## CaF₆Sr₂ (space group Immm)
PBEsol results
remark: without LO-TO splitting
highest zone-center phonon frequency: 346 cm⁻¹

## NbMo (space group R-3m)
PBEsol results
lattice constant a: 3.075 Å
lattice constant c: 12.27 Å
density: 9.362 g/cm³
mean distance to the nearest neighbour: 2.708 Å

## MgZnO2 (space group P-3m1), +2.4% uniaxial strain along [11-20]
rigid-ion Morse (force field) results
remark: without LO-TO splitting
highest zone-center phonon frequency: 711 cm⁻¹

## BaTiO3 (space group Amm2)
AM05 results
volume: 12.9 Å³ per atom
experiment: volume = 12.85 Å³/atom (diffraction)

## CrMo₂N₄Nb (space group P2/m)
PET-OMat-S (machine-learned potential) results
remark: without LO-TO splitting
highest zone-center phonon frequency: 623 cm⁻¹

## ordered Ga₀.₅Al₀.₅P (space group Pmn2₁)
PBE results
density: 3.156 g/cm³
mean distance to the nearest neighbour: 2.380 Å
lattice constant a: 3.885 Å
lattice constant b: 6.726 Å
lattice constant c: 6.390 Å
mean distance from the P site to its 4 nearest neighbours: 2.384 Å

## F₄K₂Sn (space group I4/mmm)
PBEsol results
formation energy: -2.47 eV per atom

## Co₂MoTi (space group Cmmm)
PET-OMat-S (machine-learned potential) results
remark: without LO-TO splitting
highest zone-center phonon frequency: 283 cm⁻¹

## Li2CdTa2O7 (space group I4/mmm)
PBEsol results
formation energy: -2.41 eV per atom

## O₂PbSn, two-dimensional structure, +3.2% in-plane biaxial strain
PBE results
electron affinity: 2.38 eV

## Ce2RuAlO6 (space group P4/mmm)
PBEsol results
formation energy: -2.62 eV per atom

## 1T-PtS₂
r2SCAN+D3(BJ) results
formation energy: -0.52 eV per atom
experiment: formation enthalpy = -26.4 kcal/mol (298 K)

## Be₃CuO₄ (space group Amm2)
r2SCAN+rVV10 results
remark: doubtful: it includes the strain energy of another functional's geometry
formation energy: -2.27 eV per atom

## ordered Sn₁.₅Ge₀.₅C (space group I4̄m2), +2% strain along the [110] axis, no transverse cell relaxation
PBE results
energy relative to the unstrained cell: 3.180 meV/atom
uniaxial stress, positive in tension: 2.486 GPa

## Al₄As₇Ga₃ (space group R3m), +2.25% [11̄00]/[0001] shear strain
PBE results
hole mass (harmonic mean over directions): 0.156 m_e
energy relative to the unstrained cell: 1.352 meV/atom
shear stress: 0.819 GPa

## Cu₂HgO₄Sn (space group I4̄2m)
MACE-MPA-0 (machine-learned potential) results
remark: doubtful: it relaxed to a cell whose proportions differ from the given one's by over 8%; without LO-TO splitting
highest zone-center phonon frequency: 473 cm⁻¹